Calculated properties

formula & space group & case & theory & remark & result & measured \\
\hline
SnSi$_{2}$Ge$_{3}$ & P3m1 & neutral O interstitial, 24-atom supercell, referenced to the pure elements & r2SCAN meta-GGA & - & defect formation energy -2.3 eV & - \\
Ga$_{2}$PAs(11-20) slab & P3m1 & 7.9 Å thick & DFT (PBE) & - & surface energy 0.5 J/m2 & - \\
In2Al2N3P & Cm & - & r2SCAN meta-GGA & - & volume 15 Å³/atom & - \\
InGaAlAs$_{3}$ & P3m1 & - & DFT-LDA & - & volume 24 Å³/atom & - \\
BaCaF$_{4}$(11-20) slab & R-3m & 4.2 Å thick & DFT (PBE) & - & ionization energy 6.8 eV & - \\
BaMo6S8 & R-3 & - & r2SCAN meta-GGA & doubtful: the average over energy may be far from the value at the Fermi level itself, and can even change the other way & density of states within about 0.4 eV of the Fermi level 0.460 states/eV per atom & - \\
MgPt$_{2}$Al(001) slab & P2$_{1}$ & 10.0 Å thick & r2SCAN meta-GGA & - & work function 4.0 eV & - \\
La$_{2}$SbBi & R-3m & - & PET-OMat-S (machine-learned potential) & - & bulk modulus 48 GPa & - \\
Ba2TaSnO6 & P4/mmm & - & MACE-MPA-0 (machine-learned potential) & - & shear modulus (Hill average) 71.52 GPa; Young's modulus (Hill average) 173.1 GPa; elastic constant C11 222.8 GPa; elastic constant C12 56.97 GPa; elastic constant C13 46.64 GPa; elastic constant C33 161.2 GPa & - \\
InAlO$_{3}$ & R3c & - & SevenNet-0+D3(BJ) (machine-learned potential) & - & elastic constant C44 79.36 GPa; highest zone-centre vibration of the computed cell 669.8 cm⁻¹; Poisson's ratio (Hill average) 0.281; longitudinal speed of sound in a polycrystal 6.843 km/s; transverse speed of sound in a polycrystal 3.774 km/s; elastic Debye temperature 575.0 K & - \\
YSc$_{3}$InN$_{5}$(010) slab & Imm2 & 9.2 Å thick & DFT (PBEsol) & - & ionization energy 3.8 eV & - \\
Ru$_{3}$IrO$_{8}$ & Pmmm & - & PW91 & - & density of states within about 0.4 eV of the Fermi level 0.593 states/eV per atom & - \\
Hf4AlGa & I422 & - & SevenNet-l3i5 (machine-learned potential) & - & energy of mixing from Hf2Ga and Hf2Al in the I4/mcm structure -8.028 meV/atom & - \\
CsLiTeO$_{4}$(100) slab & I-4 & 15.1 Å thick & PBE+D3(BJ) & - & electron affinity 4.1 eV & - \\
MoSn2 & P6222 & neutral Mo vacancy, 27-atom cell & revPBE & - & computed gap between filled and empty levels 0.000 eV & - \\
LiSiNO(100) slab & Pca2$_{1}$ & 10.4 Å thick & PET-OMat-S+D3(BJ) (machine-learned potential) & - & surface energy 2.0 J/m2 & - \\
Heusler ZrCu2Al & Fm-3m & (110) surface, 8.7 Å film & DFT (PBEsol) & - & density of states within about 0.2 eV of the Fermi level 0.492 states/eV per atom & - \\
FeSe & P4/nmm & sheet, 3 layers & DFT-LDA & doubtful & work function 4.4 eV & FeSe (P4/nmm): work function 5.05 eV (on the (001) face, by laser photoemission, on a cleaved crystal) \\
2H-TaS2 & P63/mmc & - & WC & - & density of states within about 0.2 eV of the Fermi level 0.754 states/eV per atom & - \\
C16 Zr$_{2}$Ni & - & - & DFT (PBE) & - & lattice constant a 6.494 Å; lattice constant c 5.230 Å; density 7.263 g/cm³; mean distance to the nearest neighbour 2.711 Å; shortest distance between two atoms 2.615 Å & a = 6.425, c = 5.299 Å (tetragonal, X-ray diffraction), density 7.234 g/cm³ (single crystal, 293 K) \\
VPtNi & Pmmm & (110) surface, 6.4 Å film & DFT (PBEsol) & - & surface energy 2.3 J/m2 & - \\
Cd2Zn8TeS5Se4 & Pm & - & PET-OMat-S (machine-learned potential) & - & shear modulus (Hill average) 24.91 GPa; Young's modulus (Hill average) 65.08 GPa; highest zone-centre vibration of the computed cell 316.4 cm⁻¹; energy of mixing from CdZn4S3Se2 and CdZn4Te3Se2 in the Cm structure 1.646 meV/atom; Poisson's ratio (Hill average) 0.306; longitudinal speed of sound in a polycrystal 4.333 km/s & - \\
Ti$_{5}$C$_{2}$N$_{3}$ & C2/m & - & PET-MAD-S 1.6 (machine-learned potential) & - & energy of formation -1.7 eV/atom & - \\
L10 AuAg(101) slab & P4/mmm & 12.0 Å thick & DFT (PBE) & - & work function 4.8 eV & - \\
Ti2NbTa2C5 & C2/m & B substituting for C (next to 1 Nb, 2 Ta and 3 Ti), 20% B & DFT (PBE) & - & density of states within about 0.4 eV of the Fermi level 0.306 states/eV per atom & - \\
alpha-cristobalite SiO2 & P41212 & neutral Si vacancy, 24-atom cell & DFT (PBEsol) & - & net spin moment of the cell 4 μB; largest spin moment on one atom 0.730 μB & - \\
tetragonal BiOI & P4/nmm & sheet, 3 layers & PBE+D3 & - & computed band gap 1.5 eV & bulk BiOI (matlockite, P4/nmm): band gap 1.7 eV (indirect, approximate value) \\
CoCl$_{2}$ & I-42d & - & DFT (PBE) & - & largest spin moment on one atom 2.315 μB & CoCl2 (rhombohedral, R-3m): ordered moment 3.1 μB (for Co, neutron diffraction) \\
defect chalcopyrite HgIn$_{2}$Te$_{4}$ & - & Zr substitutional on In (site 1 of 2), 10% Zr substitution & r2SCAN meta-GGA & - & lattice constant a 6.394 Å; lattice constant c 12.56 Å; mean distance from the doped site to its 4 nearest neighbours 2.778 Å; change in volume per atom 1.091 % & - \\
Cs2MnHgF6 & Fm-3m & - & DFT (PBEsol) & doubtful & shear modulus (Hill average) 6.02 GPa; Young's modulus (Hill average) 16.32 GPa; elastic constant C11 40.98 GPa; elastic constant C12 7.89 GPa; elastic constant C44 2.56 GPa; Poisson's ratio (Hill average) 0.356 & - \\
MgZnCl$_{4}$ & - & Cu substitutional on Zn in a sheet, 25% Cu substitution & AM05 & - & electron affinity 6.9 eV & - \\
Mg$_{2}$SnSiN$_{4}$(100) slab & I-4 & 9.4 Å thick & DFT (PBEsol) & - & mean distance to the nearest neighbour 1.865 Å; distance between the film's outermost nuclei 8.606 Å; shortest distance between two atoms 1.727 Å & - \\